Calculated properties

[MACE-MPA-0 (machine-learned potential)] NiTa2O6 (Cmmm) (remark: not the ground state): Hill shear modulus = 86.34 GPa, VRH-averaged elastic modulus E = 224.4 GPa, energy relative to the P42/mnm ordering = 45.45 meV atom⁻¹, VRH Poisson's ratio = 0.299, polycrystalline P-wave velocity = 6.098 km s⁻¹, polycrystalline transverse sound velocity = 3.263 km s⁻¹
[PBEsol] RbGaHf2O6 (P4/mmm), ε_biax = +3% in the (110) plane: average in-plane stress (tensile positive) = 8.625 GPa
[r²SCAN] Al3Ga2N5 (I-4m2): volume = 10.8 Å^3/atom
[PBEsol] Hg5ZnS2Te4 (P3m1), uniaxial [1-100] strain of +2%: volume = 30.5 Å^3/atom
[PET-OMat-S (machine-learned potential)] Pt4Ni3PdAu4Al4 (I4mm): incompressibility = 163 GPa
[DD-RSH-CAM] corundum-type In2O3, +6.75% [1-100]/[11-20] shear strain: calculated min. direct gap = 3.477 eV; vs measured: unstrained In2O3 (cubic, Ia-3): band gap = 2.8 eV (direct)
[PBEsol+SOC] UV2O6 (C2/m): magnetic moment per atom = 0.41 μB per atom
[r²SCAN+rVV10] MoO3-II (P21/m): volume = 12.3 Å^3/atom; vs measured: MoO3 (Pnma): volume = 12.69 Å³/atom (diffraction)
[B3LYP] C6H23N3NiO7Te (P-1): calculated energy gap = 3.20 eV
[r²SCAN] IrRu3 (C2/m): volume = 13.8 Å^3/atom
[rMS-RPBEl] Na2SrSnSe4 (I-42m): electron effective mass = 0.31 m0
[HSE06] Fe8Co4GaGe3 (P-43m): magnetic moment per atom = 1.78 μB per atom
[rev-vdW-DF2] V5Ru3 (P4/mmm), ε_biax = +1.5% in the (001) plane: calculated energy gap = 0.00 eV
[r²SCAN] KLiSn4Cl10 (I422) (remark: doubtful): m_h* (harmonic average over directions) = 1.247 m0
[PET-MAD-S 1.6 (machine-learned potential)] cubic perovskite LaInO3: volume = 14.0 Å^3/atom; vs measured: LaInO3 (Pnma): volume = 13.97 Å³/atom (295 K, diffraction)
[rev-vdW-DF2] SrCu4Ge3 (P4/mmm), lattice fixed to that of SrAg4Ge3: DOS near E_F (about ±0.2 eV) = 0.467 states/eV per atom